Computed values

strontianite (SrCO3) (Pnma)
functional: r2SCANh
average volume per atom: 12.9 Å3/atom
experimental value: volume = 12.76 Å³/atom (diffraction)